Calculated properties

Calculations on CSi7 (space group Amm2) with rSCAN yield a density of states within about 0.2 eV of the Fermi level of 0.057 states/eV per atom.

Calculations on Sr2ScNbO6 (space group C2/m) with HSE06+BSE yield a binding energy of the lowest direct exciton of 0.588 eV and a refractive index at 589 nm with excitons of 2.280.

Calculations on TaRh2Zn (space group I4/mmm) with HSE06 (remark: without LO-TO splitting) yield a highest zone-center phonon of 222 cm⁻¹.

Calculations on Ba6ZrSe6S2 (space group I4/mmm) with vdW-DF3-opt1 yield a formation energy of -2.0 eV per atom.

With r²SCAN, we obtain for Ti6CN5 (space group P-3m1) a phonon-limited resistivity at 300 K of 20 μΩ cm.

Calculations on Cd3ZnSe3Te (space group Cm) ([100] axis strained uniaxially by +0.75%) with PBEsol (remark: without LO-TO splitting) yield a highest zone-center phonon of 195 cm⁻¹.

Calculations on Sc3VRu4 (space group P4/mmm) with HSE06 yield a bulk modulus of 183 GPa.

Calculations on ordered Cs0.4Li0.6At (space group C2/m) with PBEsol yield a transverse speed of sound in a polycrystal of 0.976 km/s and an elastic Debye temperature of 94.70 K.

Calculations on LaScNi2Al2 (space group P-3m1) with WC yield a volume of 18 Å³ per atom.

With PBEsol, we obtain for CsYCdBr6 (space group P312) a lowest optical phonon at the zone centre (negative if imaginary) of 27.14 cm⁻¹, a mean electronic relative permittivity of 3.097, a long-wavelength refractive index (mean over directions) of 1.760 and a birefringence (extraordinary less ordinary index) of -0.139.

With TASK, we obtain for Li2MnSnSe4 (space group I-4) ((001) plane strained biaxially by +1.5%) a magnetic moment of 0.0 μB per atom.

With r²SCAN, we obtain for CdSnAsSb (space group R3m) (+3% uniaxial strain along [0001]) (remark: without LO-TO splitting) a highest zone-center phonon of 221 cm⁻¹.

Calculations on ScCa2BiO6 (space group R3) ([0001], [11-20] shear strain component = +1.12%) with M06-SX yield a calculated smallest direct gap of 4.583 eV.

Calculations on K5H4F (space group Immm) with PET-MAD-S 1.6+D3(BJ) (machine-learned potential) yield a formation energy of -0.9 eV per atom.

With HSE06+D3(BJ), we obtain for AlTe (space group P6_3/mmc) a density of states within about 0.2 eV of the Fermi level of 0.225 states/eV per atom and a mean Fermi velocity of 10.96 10⁵ m/s.

Calculations on Ti2Pt2GeSi (space group R3m) with PBEsol (remark: doubtful) yield a mean electronic relative permittivity of 18.55 and a long-wavelength refractive index (mean over directions) of 4.307.

With r²SCAN, we obtain for Rb2MgI2Cl2 (space group I4/mmm) a mean electronic relative permittivity of 2.653, a long-wavelength refractive index (mean over directions) of 1.629 and a birefringence (extraordinary less ordinary index) of -0.102.

With HSE06, we obtain for Hf3NbCN3 (space group I4mm) a density of states within about 0.2 eV of the Fermi level of 0.217 states/eV per atom.

Calculations on Li2HgSiS2Se2 (space group Fmm2) with PBEsol yield a formation energy of -0.8 eV per atom.

With PBEsol, we obtain for ordered ZnS0.5Te0.5 (space group P3m1) ([11-20] axis strained uniaxially by +1%) an energy relative to the unstrained cell of 0.534 meV/atom and a uniaxial stress, positive in tension of 0.727 GPa.

With r²SCAN, we obtain for ZrO2 (space group P4_2/nmc) a lattice constant a of 3.601 Å, a lattice constant c of 5.228 Å, a density of 6.036 g/cm³, a mean distance to the nearest neighbour of 2.074 Å and a mean distance from Zr to its 4 nearest neighbours of 2.074 Å. In experiments on ZrO2 (P42/nmc), a = 3.592, c = 5.179 Å (diffraction) and the density is 6.1 g/cm³ (tetragonal, theoretical density).

With PBEsol, we obtain for Y4Pt3Pd (space group P4/mmm) a volume of 21 Å³ per atom.

Calculations on BaLu2Se4 (space group Fd-3m) with MACE-MPA-0 (machine-learned potential) yield a lowest optical phonon at the zone centre (negative if imaginary) of 36.25 cm⁻¹.

Calculations on Fe2Ni2Ga (space group R-3m) with PBEsol yield a lowest optical phonon at the zone centre (negative if imaginary) of 172.6 cm⁻¹.

Calculations on ZrTiSe3Te (space group P3m1) with LDA yield a density of states within about 0.2 eV of the Fermi level of 0.295 states/eV per atom.

With GW (G0W0 from r²SCAN), we obtain for Ag2GeTe2S (space group Cmc2_1) a calculated band gap of 0.6 eV.

With r²SCAN, we obtain for Sc3Co2Ga (space group P4/mmm) a lattice constant a of 3.197 Å, a lattice constant c of 9.829 Å, a density of 5.329 g/cm³, a mean distance to the nearest neighbour of 2.743 Å, a shortest distance from Ga to its first shell of neighbours of 2.906 Å and a longest distance from Ga to its first shell of neighbours of 3.284 Å.

With HSE06, we obtain for VPb2I6 (space group C2/m) (using the VSn2I6 cell parameters) a calculated band gap of 2.8 eV.

With RS-DDH+SOC, we obtain for MgZn4Se3Te2 (space group R3m) ((0001) plane strained biaxially by -2%) a calculated smallest direct gap of 1.258 eV.

Calculations on CaRhSn (space group P4/nmm) with SevenNet-l3i5 (machine-learned potential) yield a highest zone-centre vibration of the computed cell of 179.2 cm⁻¹.

With SevenNet-l3i5 (machine-learned potential), we obtain for Ag3AsSe4 (space group P-43m) a formation energy of -0.1 eV per atom.

Calculations on Ti3GaN (space group Pm-3m) with r²SCAN yield a volume of 14 Å³ per atom.